Computed values

## ordered GaAs0.5Sb0.5 (P-4m2, No. 115), +2.25% biaxial strain parallel to (001)
PET-OMAD-S+D3(BJ) (machine-learned potential) results
cell volume per atom: 25.1 Å^3/atom

## SrCaAuAs (F-43m, No. 216)
DFT-PBEsol results
cell volume per atom: 24.7 Å^3/atom

## Ge2PtS2Te (P3m1, No. 156)
PET-OMAD-S (machine-learned potential) results
cell volume per atom: 19.3 Å^3/atom

## WO3 (P-42_1m, No. 113), -0.75% biaxial strain parallel to (100)
DFT-PBEsol results
cell volume per atom: 13.8 Å^3/atom
experiment: unstrained WO3 (P21/c): volume 13.24 Å³/atom (diffraction)